Simulation summary

Calculations on MgHgS2 (R3m) (under biaxial strain of -1.2% in the (0001) plane) with DFT (LDA) yield a theoretical smallest valence-to-conduction band gap at the same k-point of 0.709 eV.
Calculations on SrCu2S2 (I4/mmm) with AM05 yield a theoretical smallest valence-to-conduction band gap at the same k-point of 0.993 eV.
With HSE06@PBE, we obtain for SnO2 (tin dioxide) (P6422) a theoretical smallest valence-to-conduction band gap at the same k-point of 3.756 eV. Experimentally, SnO2 (rutile, P42/mnm) has a band gap of 3.8 eV (powder, UV-vis-NIR diffuse reflectance).
With DFT (LDA), we obtain for MgCdS2 (R-3m) (under biaxial strain of -1.5% in the (0001) plane) a theoretical smallest valence-to-conduction band gap at the same k-point of 1.461 eV.
With DFT (PBEsol), we obtain for orthorhombic tridymite (silica) (C2221) (under biaxial strain of +0.75% in the (001) plane) a theoretical smallest valence-to-conduction band gap at the same k-point of 5.576 eV. Experimentally, unstrained SiO2 (P42/mnm) has an optical gap of 8.75 eV (single crystal, 290 K, optical absorption threshold).
Calculations on ScGaN2 (P3m1) with HSEsol yield a theoretical smallest valence-to-conduction band gap at the same k-point of 3.418 eV.
With HSE06@PBE, we obtain for Na3Cl2Br (I4/mmm) (under biaxial strain of +3% in the (110) plane) a theoretical smallest valence-to-conduction band gap at the same k-point of 5.689 eV.
Calculations on MgGeO3 (magnesium metagermanate) (R32) (under biaxial strain of -1.2% in the (0001) plane) with hybrid DFT (HSE06) yield a theoretical smallest valence-to-conduction band gap at the same k-point of 5.008 eV. As measured, unstrained MgGeO3 (Pbca) has an optical gap of 5.68 eV (polycrystal, 295 K, diffuse reflectance).
With revPBE, we obtain for CuInO2 (copper indium oxide) (P63/mmc) (in the CuGaO2 lattice) a theoretical smallest valence-to-conduction band gap at the same k-point of 1.474 eV.
Calculations on Hf2ZrTiO8 (Pm) (-3.6% [001] uniaxial strain) with hybrid DFT (HSE06) yield a theoretical smallest valence-to-conduction band gap at the same k-point of 4.659 eV.
Calculations on FeSeS (Pmn21) with GW (G0W0@PBEsol) yield a theoretical smallest valence-to-conduction band gap at the same k-point of 1.019 eV.
Calculations on Nb3Br8 (R-3m) with LDA (VWN) (remark: doubtful: the gap is so narrow that the bands may be crossed or inverted) yield a theoretical smallest valence-to-conduction band gap at the same k-point of 0.053 eV. Experimentally, it has an optical gap of 0.37 eV (layer-dimerized low-temperature phase, single crystal, FTIR transmission spectroscopy).
Calculations on Sc2GaAlO6 (R3) with PBEsol+U yield a theoretical smallest valence-to-conduction band gap at the same k-point of 4.454 eV.
Calculations on In3AlP4 (P-43m) (under biaxial strain of +1.2% in the (001) plane) with GW (G0W0@PBEsol) yield a theoretical smallest valence-to-conduction band gap at the same k-point of 1.575 eV. Measurements on In3AlP4 (alloy, P63mc) find a band gap of 2.05 eV (nanostructure, 300 K, cathodoluminescence).
With PBEsol+D3(BJ), we obtain for wurtzite GaN (P63mc) (started as wurtzite) a theoretical smallest valence-to-conduction band gap at the same k-point of 1.909 eV. When it is measured, the band gap is 3.4 eV (2H).
With DFT (PBEsol), we obtain for a sheet of BiSbCl6 a theoretical smallest valence-to-conduction band gap at the same k-point of 2.868 eV.